Formula  Space group  Case  Method  Remark  Result  measured
Sc$_2$Cu$_2$In  P4/mbm  -  LAK  -  energy of formation -0.37 eV/atom  -
alpha-Bi2O3  P21/c  +2% uniaxial strain along [100], other dimensions held  DFT (PBEsol)  -  calculated smallest direct gap 2.373 eV  unstrained Bi2O3 (β, tetragonal, P-421c): band gap = 2.58 eV
Sr$_2$Ca$_2$AsBiO  I4mm  +3% (110) biaxial strain  PBEsol+D3(BJ)  -  energy relative to the unstrained cell 16.38 meV/atom; mean in-plane stress, positive in tension 3.306 GPa  -
NiAs-type magnesium telluride  -  biaxially strained by +4.5% in the (0001) plane, cell otherwise fixed  hybrid DFT (HSE06)  -  calculated band gap 1.26 eV  unstrained MgTe (F-43m): band gap = 3.67 eV (2 K)
Rh$_7$Ag  Fm-3m  +1.2% (001) biaxial strain  GFN1-xTB (tight binding)  -  energy relative to the unstrained cell 3.313 meV/atom; mean in-plane stress, positive in tension 2.552 GPa  -
MgPbZn$_4$Te$_6$  P3m1  -  DFT (LDA)  -  hole mass (harmonic mean over directions) 0.376 m_e  -
L12 TiPt$_3$  Pm-3m  uniaxial ε_[110] = -3%, ε$_⊥$ = 0  DFT (r2SCAN)  -  energy relative to the unstrained cell 20.82 meV/atom; uniaxial stress, positive in tension -15.44 GPa  -
HfSiO4  I41/amd  -1.5% uniaxial strain along [110]  DFT (PBEsol)  doubtful  mean electron mass 1.46 m_e  -
Cd2TaN3  C2/m  +0.8% uniaxial strain along [100]  DFT (r2SCAN)  doubtful  hole mass (harmonic mean over directions) 0.604 m_e  -
ordered Sn$_{0.1}$Ge$_{0.1}$Si$_{0.8}$  Imm2  uniaxially strained by +1% along [001]  GFN1-xTB (tight binding)  -  volume 23.1 Å³/atom  -
Ge$_6$Se$_5$Te  C2/m  -  DFT (r2SCAN)  -  lattice constant a 17.64 Å; lattice constant b 3.982 Å; lattice constant c 8.288 Å; density 5.604 g/cm³; mean distance to the nearest neighbour 2.679 Å; β of the conventional cell 102.8 °  -
Ti$_2$Cu  Fd-3m  -  SevenNet-l3i5 (machine-learned potential)  -  energy of formation -0.07 eV/atom  Ti2Cu (I4/mmm): formation enthalpy = -24.6 kJ/mol, or -0.08499 eV/atom (calorimetry)
CsLiCdSe2  Cm  -  DFT (PBEsol)  doubtful: it relaxed to a cell whose proportions differ from the given one's by over 8%  volume 27.8 Å³/atom  -
K2SiBr6  I4/m  -  hybrid DFT (HSE06)  -  calculated band gap 3.01 eV  -
Hf2SnSSe5  P3m1  +2% biaxial strain in the (0001) plane  DFT (LDA)  -  mean electron mass 0.44 m_e  -
C$_{10}$H$_{14}$O$_4$Ni  P-1  -  r²SCAN+rVV10+SOC  doubtful  mean electron mass 7.28 m_e  -
Pt$_3$TeS$_3$Se$_2$  P3m1  -2% (0001) biaxial strain  r²SCAN+D3(BJ)  -  lattice constant a 3.625 Å; lattice constant c 15.95 Å; density 8.845 g/cm³; mean distance to the nearest neighbour 2.456 Å; shortest distance from Pt to its first shell of neighbours 2.416 Å; longest distance from Pt to its first shell of neighbours 2.601 Å  -
Cs$_2$PbCl$_2$At$_2$  I4/mmm  -  DFT (r2SCAN)  -  bulk modulus 14 GPa  -
CaTcF6  R-3  -  PET-MAD-S 1.6 (machine-learned potential)  -  energy of formation -2.89 eV/atom  -
Zn2SiO4  I4/mmm  -  TM  -  volume 9.3 Å³/atom  Zn2SiO4 (R-3): volume = 12.52 Å³/atom (diffraction)
Ca2CuO2Cl2  I4/mmm  -  LAK  doubtful: it includes the strain energy of another functional's geometry  energy of formation -2.39 eV/atom  -
Al$_2$Te$_2$ClBr  Cm  -  revM06  -  calculated smallest direct gap 4.559 eV  -
Si4CSn3  Cm  at 1 GPa  DFT (r2SCAN)  -  longest distance from C to its first shell of neighbours 2.198 Å; change in volume -1.320 %  -
Lu2In2SeS5  Cm  -  PET-OMat-S+D3(BJ) (machine-learned potential)  -  energy of formation -1.35 eV/atom  -